crystal	space group	system	functional	remark	result	measured
tetragonal perovskite potassium niobate	-	-	WC	-	theoretical Eg^dir 2.497 eV	-
ordered Ga0.4Al0.6P0.2As0.8	Imm2	-	HSE03	-	theoretical Eg^dir 1.891 eV	-
AgAlS2	P3m1	+1% uniaxial strain along [11-20]	B3PW91	-	theoretical Eg^dir 3.216 eV	unstrained AgAlS2 (I-42d): band gap = 3.19 eV (single crystal, 300 K, thermoreflectance)
C7H8Te	P21	-	r2SCAN+rVV10	-	theoretical Eg^dir 2.829 eV	-
BaHfN2O8	P-3m1	-	hybrid DFT (HSE06)	-	theoretical Eg^dir 5.065 eV; median photon energy hν for optical transitions 11.93 eV	-
K2ScAlF4Cl4	I4/mmm	-	DFT (PBEsol)	-	theoretical Eg^dir 4.476 eV	-
Al7PAs2Sb4	R3m	-	hybrid DFT (HSE06)	-	theoretical Eg^dir 1.041 eV; hole conductivity effective mass (directional harmonic mean) 0.281 m_e	-
Bi2TeO6	Cmce	+2% uniaxial strain parallel to [010]	hybrid DFT (HSE06)	-	theoretical Eg^dir 2.857 eV	-
AgRhGeS4	Imma	-	hybrid DFT (HSE06)	-	theoretical Eg^dir 1.585 eV; median photon energy hν for optical transitions 4.540 eV	-
ordered Mg0.4Zn0.6S0.2Se0.8	R3m	-	GW (G0W0 from r2SCAN)	-	theoretical Eg^dir 2.949 eV	-
CsRbLa2O4	P-6m2	-3% uniaxial strain along [1-100]	hybrid DFT (HSE06)	-	theoretical Eg^dir 4.370 eV; median photon energy hν for optical transitions 10.61 eV; elastic strain energy 8.055 meV per atom; stress along the uniaxial loading direction (positive for tension) -4.024 GPa	-
CH8N4O4Te	P-1	ε_biax = +2% in the (100) plane	HSE06+D3(BJ)	-	theoretical Eg^dir 4.581 eV; hole conductivity effective mass (directional harmonic mean) 2.617 m_e	-
KNCO	R3m	-	hybrid DFT (HSE06)	-	theoretical Eg^dir 5.990 eV	-
Mg2HgSe2Te	Cm	-	GW (G0W0 from r2SCAN)	-	theoretical Eg^dir 2.347 eV	-
Ca2AuO2Cl	R-3m	ε_biax = -1% in the (0001) plane	MS0	-	theoretical Eg^dir 3.195 eV	-
ordered In0.5Al0.25Ga0.25Se	P1	+1.6% biaxial (010) strain at constant perpendicular cell length	hybrid DFT (HSE06)	-	theoretical Eg^dir 1.453 eV	-
Sr4HgPb2	R-3m	-	MS2	doubtful: the gap is so narrow that the bands may be crossed or inverted	theoretical Eg^dir 0.281 eV	-
C5H3BrN2O2	P1	at 4 GPa	rMGGAC	-	theoretical Eg^dir 2.623 eV	-
In2GaYN4	Amm2	-	LAK	-	theoretical Eg^dir 1.073 eV	-
C6F8O4	P-1	-	HSE06+D3(BJ)	-	theoretical Eg^dir 4.580 eV	-
ordered Mg2Hf0.5Ti0.5O4	P-1	-	mBJ	-	theoretical Eg^dir 4.050 eV	-
Cs2InBiI6	Fm-3m	ε_biax = -3% in the (111) plane	hybrid DFT (HSE06)	-	theoretical Eg^dir 1.026 eV; elastic strain energy 3.021 meV per atom; direction-averaged in-plane stress σip (positive for tension) -0.300 GPa	-
Cu2MoO4	C2/c	-	GW (G0W0 from HSE06)	-	theoretical Eg^dir 2.278 eV	-
C28H22O2S4	P21/c	at 1 GPa	RS-DDH	-	theoretical Eg^dir 2.120 eV	-
C40 chromium disilicide	-	+2% uniaxial strain parallel to [11-20]	hybrid DFT (HSE06)	-	theoretical Eg^dir 1.589 eV; elastic strain energy 5.649 meV per atom; stress along the uniaxial loading direction (positive for tension) 7.964 GPa	unstrained CrSi2 (P6222): smallest direct gap = 0.67 eV (optical absorption)
Mg4Nb2S9	P63/m	-	hybrid DFT (HSE06)	-	theoretical Eg^dir 2.443 eV	-
YSc4N5	I4/m	-	hybrid DFT (HSE06)	-	theoretical Eg^dir 1.693 eV	-
CaSbO3	C2/m	-	hybrid DFT (HSE06)	-	theoretical Eg^dir 2.925 eV	-
γ-Ca2SiO4	Pnma	-	hybrid DFT (HSE06)	-	theoretical Eg^dir 6.034 eV	-
geikielite (magnesium titanate)	R-3	-1.5% uniaxial strain parallel to [0001]	hybrid DFT (HSE06)	-	theoretical Eg^dir 5.380 eV; elastic strain energy 1.994 meV per atom; stress along the uniaxial loading direction (positive for tension) -3.861 GPa	unstrained MgTiO3 (geikielite, R-3): band gap = 3.7 eV
silver tetracyanoborate (AgBC4N4)	P-43m	ε_biax = +0.8% in the (001) plane	hybrid DFT (HSE06)	-	theoretical Eg^dir 6.142 eV; median photon energy hν for optical transitions 10.51 eV; elastic strain energy 0.126 meV per atom; direction-averaged in-plane stress σip (positive for tension) 0.102 GPa	-
AlBNP	C2/m	-	hybrid DFT (HSE06)	-	theoretical Eg^dir 2.322 eV; hole conductivity effective mass (directional harmonic mean) 0.684 m_e	-